DFT results

Formula, Symmetry, System, experimental value, Theory, Computed band gap [eV]
GaAl2N3, Amm2, on the lattice of InAl2N3, "GaAl2N3 (alloy, P63mc): band gap 4.87 eV (film, optical transmittance and reflectance)", hybrid DFT (HSE06), 2.62
IrCuAl2, Cmme, -, -, N12, 0.00
C2Cl4N3P, Cmcm, at 2 GPa, -, DFT (LDA), 3.37
TlF, Pbcm, -, -, hybrid DFT (HSE06), 3.60
KZnAs, P63/mmc, -, -, r2SCANh, 1.22
ZnMnAsO, P4/nmm, spins parallel, -, hybrid DFT (HSE06), 0.00
SNF, P-421c, at 1 GPa, -, GW (G0W0 from r2SCAN), 5.82
Pt2NiPdSe8, P-1, on the lattice of Pt2NiPdS8, -, HSE12, 0.00